Experimentally, GeSe (Pnma) has a bulk modulus of 37.9 GPa. rVV10 gives germanium selenide (space group R3m) an incompressibility of 38 GPa.

DFT (PBEsol) gives Mg2Cd2CaZnO6 (space group Cm) an incompressibility of 108 GPa.

DFT (PBE) predicts that Zn4ZrP2As2 (space group P4/mmm) has an incompressibility of 76 GPa.

r2SCAN meta-GGA predicts that ordered Sn0.25Si0.75 (space group P3m1) has an incompressibility of 77 GPa.

PET-MAD-S 1.6 (machine-learned potential) gives rubidium graphite (space group P6/mmm) an incompressibility of 85 GPa.

PET-MAD-S 1.6+D3(BJ) (machine-learned potential) gives ordered GaP0.4As0.4Sb0.2 (space group R3m) an incompressibility of 67 GPa.

PET-OMat-S (machine-learned potential) gives Zr4Co4BiSb3 (space group P-43m) an incompressibility of 117 GPa.

DFT (PBE) predicts that Hg2As3I (space group C2/c) has an incompressibility of 33 GPa.

PET-MAD-S 1.6 (machine-learned potential) predicts that MgTiB4 (space group P6/mmm) has an incompressibility of 151 GPa.

DFT (PBE) gives Al2In4As5P (space group P1) an incompressibility of 56 GPa.

PET-OMat-S (machine-learned potential) predicts that TaNb3P4 (space group Pmm2) has an incompressibility of 190 GPa.

PBE+D3(BJ) predicts that ordered Hf0.5Zr0.375Ti0.125S2 (space group P-3m1) has an incompressibility of 40 GPa.

SevenNet-l3i5 (machine-learned potential) predicts that Ca2Zr2SO5 (space group Pmn2_1) has an incompressibility of 115 GPa.

DFT-LDA predicts that GeBi2S2Te2 (space group R3m) has an incompressibility of 46 GPa.

PET-OMAD-S (machine-learned potential) predicts that Sc5AlN6 (space group P31m) has an incompressibility of 164 GPa.

rev-vdW-DF2 gives Mg2AlIn (space group P2/m) an incompressibility of 42 GPa.